First-principles data

Compound	Symmetry	System	measured	Functional	Result
Mg2Nb2O7	P-1	-	-	HSE06	calculated largest eigenvalue gap in the neighborhood of the Fermi level 5.124 eV; calculated E_gap (HOMO-LUMO) 5.124 eV
AlAsGa4Sb4	Cm, #8	Sb_Ga^{0} defect (site 2 of 4), simulation box of 30 atoms	-	HSE06	calculated largest eigenvalue gap in the neighborhood of the Fermi level 0.404 eV
GePdS	Pca2_1, #29	S_Pd^{0} defect, simulation box of 24 atoms	-	HSE06	calculated largest eigenvalue gap in the neighborhood of the Fermi level 0.542 eV; calculated E_gap (HOMO-LUMO) 0.542 eV
gallium aluminum nitride Ga2AlN3	C222_1, #20	-	Ga2AlN3 (alloy, P63mc): band gap = 4.09 eV (film, photoluminescence peak)	GW (G₀W₀@r2SCAN)	calculated largest eigenvalue gap in the neighborhood of the Fermi level 3.879 eV; calculated E_gap (HOMO-LUMO) 3.879 eV
niobium platinum germanide Nb4Pt5Ge5	C2, #5	V_Pt^{0} defect (7-fold site), simulation box of 28 atoms	-	revTPSS	calculated largest eigenvalue gap in the neighborhood of the Fermi level 0.605 eV; calculated E_gap (HOMO-LUMO) 0.605 eV
ilmenite O3SnZn	-	Hf_Zn defect, site fraction 1/8	undoped O3SnZn (R-3): band gap = 3.7 eV (powder, optical absorption)	optB88-vdW	calculated largest eigenvalue gap in the neighborhood of the Fermi level 1.236 eV; calculated E_gap (HOMO-LUMO) 0.848 eV
O8Se2SrU	P-1, #2	V_O^{0} defect (site 8 of 8), simulation box of 24 atoms	-	r2SCAN	calculated largest eigenvalue gap in the neighborhood of the Fermi level 1.703 eV; calculated E_gap (HOMO-LUMO) 0.449 eV
GeO5SnSr	C2/c, #15	Sb_Sn defect, site fraction 1/4	-	HSE06	calculated largest eigenvalue gap in the neighborhood of the Fermi level 3.517 eV; calculated E_gap (HOMO-LUMO) 0.000 eV
cadmium tin oxide Cd2SnO4	Pbam, #55	Ni_Sn defect, site fraction 1/4	-	HSE06	calculated largest eigenvalue gap in the neighborhood of the Fermi level 2.300 eV; calculated E_gap (HOMO-LUMO) 2.300 eV
ScInSe2	R-3m	neutral In-on-Sc antisite, 28-atom cell	-	r2SCANh	calculated largest eigenvalue gap in the neighborhood of the Fermi level 0.453 eV; calculated E_gap (HOMO-LUMO) 0.453 eV
tin silicide Sn3Si5	I-42m, #121	Bi_Sn defect (site 2 of 2), site fraction 1/15	-	HSE06	calculated largest eigenvalue gap in the neighborhood of the Fermi level 0.800 eV; calculated E_gap (HOMO-LUMO) 0.000 eV
yttrium scandium gallium nitride YSc2Ga3N6	C2/m, #12	Ge_Ga defect (site 1 of 2), site fraction 1/9	-	r2SCAN+rVV10	calculated largest eigenvalue gap in the neighborhood of the Fermi level 1.795 eV; calculated E_gap (HOMO-LUMO) 0.000 eV